Crystal & Space group & Case & Theory & Result & experiment \\
\hline
KInTe2 & I-42d & - & r2SCAN+rVV10 & E_form -0.8 eV atom⁻¹ & - \\
GaAl2N3 & Cmc21 & - & HSE06 & calculated smallest direct band-gap energy Eg,dir 4.80 eV; calculated SOC-corrected band gap 4.79 eV; calculated density 4.29 g/cm³; ΔE vs. competing phases 2 meV/atom & GaAl2N3 (alloy, P63mc): band gap = 4.87 eV (film, optical transmittance and reflectance) \\
LiNiCuSn & F-43m & - & r2SCAN+rVV10 & magnetic moment per atom 0.0 μB/atom & - \\
tantalum ditelluride & C2/m & - & r2SCAN+D4 & bulk elastic modulus 39 GPa & - \\
KBaCu4S4 & Cmmm & (131) slab & the study of adsorption in HSE06 (starting from r2SCAN's structures) & hydrogen adsorption energy calculated with the HSE06 hybrid functional -0.27 eV; energy of adsorption of CH3 from the Heyd–Scuseria–Ernzerhof (HSE06) functional 0.67 eV; HSE06 adsorption energy difference E_ads(H) − E_ads(CH3) -0.93 eV & - \\
orthorhombic LaScO3 & Pnma & - & HSE06 & calculated bandgap energy 5.8 eV & band gap = 6.0 eV (onset of optical conductivity) \\
Zr15Ag2Hg2Sb & R-3c & (11-23) slab & r2SCAN+rVV10 & surface energy per unit area 2.1 J/m^2 & - \\
silicon dioxide & C2/m & - & HSE06 & calculated smallest direct band-gap energy Eg,dir 7.65 eV & SiO2 (P42/mnm): optical gap = 8.75 eV (single crystal, 290 K, optical absorption threshold) \\
Ba2Bi2O5 & Pnma & - & r2SCAN & shear modulus 22 GPa; Young's modulus E 55 GPa & - \\
Zn2NiRe2TeO14 & P-31c & - & r2SCAN+rVV10 & bulk elastic modulus 63 GPa & - \\
CsBaSb & Pnma & - & r2SCAN+rVV10 & E_form -1.0 eV atom⁻¹ & - \\
Sc4HfN5 & I4/m & (310) slab & r2SCAN & work function φ 2.3 eV & - \\